Compound, Space group, Theory, Result, measured
FeI2 (iron diiodide), #164, MS2, local spin moment on Fe 0.00 μB, ordered moment = 3.7 μB (for Fe)
PbFeO(BO3), #62, rVV10, local spin moment on Fe 3.34 μB, -
L12 FePd3, #221, PBE+D3, local spin moment on Fe 3.31 μB; local spin moment on Pd 0.35 μB, "ordered moment = 2.73 μB (AuCu3 type, for Fe, literature value, atomic order possibly incomplete), ordered moment = 0.4 μB (for Pd, approximate value)"
Fe2BP3O12, #176, r2SCAN, local spin moment on Fe 3.93 μB, -
berthierite (FeSb2S4), #62, rVV10, local spin moment on Fe 0.00 μB, -
SrFe2As2 (strontium iron arsenide), #139, B3LYP, local spin moment on Fe 3.15 μB, ordered moment = 0.94 μB (for Fe)
ferroselite (iron diselenide), -, r²SCAN+D3, local spin moment on Fe 0.00 μB, -
FeGe(OH)6, #1, rVV10, local spin moment on Fe 3.39 μB, -
FeAl2O4, Fd-3m, optB86b-vdW, local spin moment on Fe 3.14 μB, -
fct iron platinum, -, HSE06, local spin moment on Fe 3.53 μB; local spin moment on Pt 0.00 μB, "ordered moment = 2.8 μB (for Fe, by neutron diffraction, on a bulk sample)"
Fe2B2O5 (iron(II) pyroborate), #2, revTPSS, local spin moment on Fe 3.33 μB, -
orthorhombic Fe7C3, #62, r²SCAN+D3, local spin moment on Fe 2.43 μB, -
orthorhombic CuFe2S3, -, PBE, local spin moment on Fe 2.72 μB, "ordered moment = 3.2 μB (orthorhombic cubanite, single crystal, for Fe, neutron diffraction)"
Fe2(SeO3)3 (iron(III) selenite), #176, HSEsol, local spin moment on Fe 3.96 μB, -
Fe3Al2Si4 (iron aluminum silicide), #63, MS2, local spin moment on Fe 0.34 μB, -
bcc elemental iron, -, optB88-vdW, local spin moment on Fe 2.20 μB, "ordered moment = 2.22 μB (bcc, for Fe, polarised neutron diffraction)"